FeVF6 (space group R-3)
functional: r²SCAN+U
volume: 12 Å³/atom

Rb2BeF4 (space group Fd-3m)
functional: PBE
volume: 17 Å³/atom
experiment: Rb2BeF4 (Pnma): volume = 16.21 Å³/atom (diffraction)

tetragonal Ca2In3 (space group No. 127)
functional: r2SCAN
volume: 29 Å³/atom

rhombohedral Mg4CdPbBi2 (space group No. 160)
functional: r2SCAN
volume: 28 Å³/atom

LaGe (space group Cmcm)
functional: r2SCAN
volume: 27 Å³/atom
experiment: volume = 26.46 Å³/atom (diffraction)

KBS2O8 (space group P1)
functional: HSE06
volume: 14 Å³/atom

rhombohedral BaHf(BO3)2 (space group No. 148)
functional: r2SCAN
volume: 13 Å³/atom
experiment: BaHf(BO3)2 (R3c): volume = 13.00 Å³/atom (295 K, diffraction)

monoclinic Ni2FeO4 (space group No. 12)
functional: r²SCAN+U
volume: 10 Å³/atom

tetragonal Rb2HgGePo4 (space group No. 121)
functional: r²SCAN+rVV10
volume: 37 Å³/atom

EuSc2Ge2 (space group I4/mmm)
functional: PBE
volume: 24 Å³/atom

cubic NbReTe (space group No. 216)
functional: r2SCAN
volume: 20 Å³/atom

AgMg2AlS4 (space group I-4)
functional: r2SCAN
volume: 22 Å³/atom

hexagonal Cs2Se2 (space group No. 189)
functional: r²SCAN+rVV10
volume: 43 Å³/atom

tetragonal La2Fe2N5 (space group No. 123)
functional: r2SCAN
volume: 12 Å³/atom

rhombohedral Na3Lu4AuO8 (space group No. 166)
functional: r2SCAN
volume: 14 Å³/atom

hexagonal LiCaP (space group No. 189)
functional: LAK
volume: 19 Å³/atom